Calculated properties

When SnGeSb4Se8 (space group P1) is calculated with SevenNet-l3i5+D3(BJ) (machine-learned potential) (remark: without LO-TO splitting), the highest phonon wavenumber at q = 0 (without LO–TO splitting) is 198 cm^-1. When Sr2NaSiI (space group P4mm) (-1% uniaxial strain along [001]) is calculated with r2SCAN (remark: without LO-TO splitting), the highest phonon wavenumber at q = 0 (without LO–TO splitting) is 289 cm^-1. When BaGeF6 (space group R-3m) (+1.6% biaxial strain in the (0001) plane) is calculated with PBE (remark: without LO-TO splitting), the highest phonon wavenumber at q = 0 (without LO–TO splitting) is 588 cm^-1. As measured, GaAs (P63mc) has a highest zone-centre phonon of 267 cm⁻¹ (nanostructure, Raman scattering at room temperature). When wurtzite gallium arsenide (space group P6_3mc) (+0.75% biaxial strain in the (0001) plane) is calculated with PET-OMAD-S (machine-learned potential) (remark: without LO-TO splitting), the highest phonon wavenumber at q = 0 (without LO–TO splitting) is 250 cm^-1. We ran GFN1-xTB (tight binding) on Zr2WHfS8 (space group C2/m) (remark: without LO-TO splitting) and found that its highest phonon wavenumber at q = 0 (without LO–TO splitting) is 318 cm^-1. We ran GFN1-xTB (tight binding) on hcp copper (space group P6_3/mmc) (-0.8% biaxial strain in the (0001) plane) (remark: without LO-TO splitting) and found that its highest phonon wavenumber at q = 0 (without LO–TO splitting) is 146 cm^-1. When hcp lanthanum (space group P6_3/mmc) is calculated with PBEsol (remark: without LO-TO splitting), the highest phonon wavenumber at q = 0 (without LO–TO splitting) is 82 cm^-1. We ran PBEsol on L10 VIr (space group P4/mmm) (-0.75% biaxial strain in the (001) plane) (remark: without LO-TO splitting) and found that its highest phonon wavenumber at q = 0 (without LO–TO splitting) is 256 cm^-1. When Cd2STe (space group P3m1) is calculated with PBE+D3 (remark: without LO-TO splitting), the highest phonon wavenumber at q = 0 (without LO–TO splitting) is 253 cm^-1. When Cd2AsCl (space group P3m1) (-1.2% biaxial strain in the (0001) plane) is calculated with CHGNet 0.3.0 (machine-learned potential) (remark: without LO-TO splitting), the highest phonon wavenumber at q = 0 (without LO–TO splitting) is 157 cm^-1. We ran MACE-MPA-0 (machine-learned potential) on LaGeAlTiO6 (space group F-43m) (remark: without LO-TO splitting) and found that its highest phonon wavenumber at q = 0 (without LO–TO splitting) is 798 cm^-1. We ran PET-MAD-S 1.6+D3(BJ) (machine-learned potential) on BiGaSe2Te (space group R3m) (remark: without LO-TO splitting) and found that its highest phonon wavenumber at q = 0 (without LO–TO splitting) is 191 cm^-1. Experimentally, MgS (Fm-3m) has a highest zone-centre phonon of 240 cm⁻¹ (infrared spectroscopy). We ran SCAN on zinc-blende magnesium sulfide (remark: without LO-TO splitting) and found that its highest phonon wavenumber at q = 0 (without LO–TO splitting) is 343 cm^-1. When AlGaInAs3 (space group P3m1) is calculated with PET-OMat-S (machine-learned potential) (remark: without LO-TO splitting), the highest phonon wavenumber at q = 0 (without LO–TO splitting) is 345 cm^-1. We ran MACE-MPA-0+D3(BJ) (machine-learned potential) on Zn5C2Te (space group P-62m) (-3% biaxial strain in the (0001) plane) (remark: without LO-TO splitting) and found that its highest phonon wavenumber at q = 0 (without LO–TO splitting) is 569 cm^-1. We ran PBEsol on rutile-type CaBr2 (space group P42/mnm) (+2% uniaxial strain along [110]) (remark: without LO-TO splitting) and found that its highest phonon wavenumber at q = 0 (without LO–TO splitting) is 213 cm^-1.